double perovskite NbScBa$_{2}$O$_{6}$ by PBEsol → cell volume per atom 14 Å^3/atom
VGaBa$_{2}$O$_{6}$ [Pmm2, #25] by PBE → enthalpy of formation -2.5 eV per atom
AgSn2 [Fm-3m] by PBEsol → cell volume per atom 25 Å^3/atom
SnGeO4 [Pmn21], +2% uniaxial strain along [100], other dimensions held by PBEsol → hole eff. mass (directional harmonic avg.) 1.469 m_e, elastic strain energy 5.039 meV atom⁻¹, tension-positive uniaxial stress 7.846 GPa
Al$_{2}$GaIn$_{2}$N$_{5}$ [R3m, #160], -2.4% biaxial strain in the (0001) plane by PBEsol → cell volume per atom 12 Å^3/atom
Fe$_{2}$Ca$_{2}$OS$_{2}$F$_{2}$ [I4/mmm, #139] by PET-OMat-S (machine-learned potential) → bulk elastic modulus 72 GPa
rock-salt LiCl, -2% uniaxial strain along [111] by PBE → calculated bandgap 6.2 eV [experiment: unstrained LiCl (NaCl structure, Fm-3m): band gap = 9.4 eV]
Pd$_{6}$PtCo$_{7}$ [P4/mmm, #123] by PBE → calculated bandgap 0.0 eV
MoW$_{6}$N$_{7}$ [Cm, #8], -0.5% uniaxial strain along [010] by PBE → density of states within about 0.4 eV of the Fermi energy 0.527 states/eV per atom, elastic strain energy 0.409 meV atom⁻¹, tension-positive uniaxial stress -2.619 GPa
SnS$_{2}$, ultrathin sheet by SevenNet-l3i5 (machine-learned potential) → average two-dimensional elastic modulus E$_{2D}$ 55.40 N/m
NaRbSe [F$\bar{4}$3m, #216] by r²SCAN → density 2.890 g/cm³, average distance from each atom to its closest neighbor 3.270 Å, length of lattice vector a 7.552 Å, average distance from the Na site to its 4 nearest neighbors 3.270 Å
ZrSi$_{3}$O$_{8}$ [Fmm2, #42] by SevenNet-l3i5 (machine-learned potential) → cell volume per atom 21 Å^3/atom
cubic RuSrO$_{3}$ by PW91 → magnetic moment 0.4 Bohr magnetons per atom [experiment: RuSrO3 (orthorhombic distorted perovskite (GdFeO3 type), Pnma): saturation moment per atom = 0.28 μB (high-field magnetization)]
Si3Ge3N8 [Pm], +1% biaxial strain in the (001) plane by HSE06@PBE → calculated lowest direct band-gap energy E$_{dir}$ 4.561 eV
CrBaSb$_{2}$ [I4/mmm, #139] by PBE → cell volume per atom 30 Å^3/atom
ordered Mg$_{0.5}$Cd$_{0.5}$Te [P$\bar{4}$m2, #115] by LDA (remark: doubtful: it includes the strain energy of another functional's geometry) → total energy with respect to the R3m structure 3.01 meV atom⁻¹
MnP-type WP, +2.25% biaxial strain in the (001) plane by PBE → length of lattice vector a 5.885 Å, b 3.343 Å, cell length c 6.143 Å, density 11.80 g/cm³, average distance from each atom to its closest neighbor 2.485 Å, shortest bond length from P to its first coordination sphere 2.485 Å [experiment: WP (Pnma): a = 5.717, b = 3.238, c = 6.219 Å (diffraction, on the paper's own axes); unstrained WP (MnP-type, Pnma): density = 12.3 g/cm³]
Co$_{3}$Ru [R$\bar{3}$m, #166], -2% biaxial strain in the (0001) plane by PBE → magnetic moment 1.0 Bohr magnetons per atom
NiVI$_{2}$F [C2/m, #12] by LDA → magnetic moment 0.0 Bohr magnetons per atom
FeCdOTe [Cmmm, #65] by PBEsol → enthalpy of formation 0.1 eV per atom
PbZrSr$_{2}$O$_{6}$ [Amm2, #38] by MACE-MPA-0 (machine-learned potential) → cell volume per atom 15 Å^3/atom
BiNbLi$_{2}$O$_{6}$ [R$\bar{3}$, #148], +0.75% biaxial strain in the (0001) plane by PBEsol → hole eff. mass (directional harmonic avg.) 2.172 m_e
AsSbSeTe$_{2}$, ultrathin sheet by PET-OMat-S (machine-learned potential) (remark: without LO-TO splitting) → highest optical phonon frequency at Γ 190 cm-1
Ru2PS2Br [P21] by LDA → shortest bond length from Br to its first coordination sphere 2.463 Å, longest Br bond length in the first coordination shell 2.655 Å
Sn$_{2}$ZrGeSi$_{2}$N$_{8}$ [Pm, #6] by LDA (remark: doubtful) → hole eff. mass (directional harmonic avg.) 1.903 m_e
Co$_{7}$Hf$_{4}$Ge$_{6}$ [Im$\bar{3}$m, #229] by PBEsol → enthalpy of formation -0.7 eV per atom
WTaSe$_{4}$, ultrathin sheet by PBEsol → work function Φ 5.4 eV
HfCs$_{2}$S$_{3}$ [P2$_{1}$/m, #11], -2.25% uniaxial strain along [001] by PBEsol → longest Hf bond length in the first coordination shell 2.688 Å, mean ε$_{trans}$ 0.614 %
wolframite WNiO$_{4}$, spins ferromagnetic by PBEsol → highest spin moment of any atom 1.506 μ_B [experiment: WNiO4 (P2/c): ordered moment = 2.25 μB (for Ni, by neutron diffraction, on a single crystal)]
wurtzite BAs [P63mc] by optB88-vdW → electron effective mass m* 0.33 m_e
Li$_{6}$O$_{2}$ClBr [P4/mmm, #123], +1% biaxial strain in the (001) plane by MACE-MPA-0 (machine-learned potential) → cell volume per atom 13 Å^3/atom
Cd$_{4}$MgSe$_{2}$Te$_{3}$ [I$\bar{4}$m2, #119] by r2SCAN+SOC → calculated lowest direct band-gap energy E$_{dir}$ 0.999 eV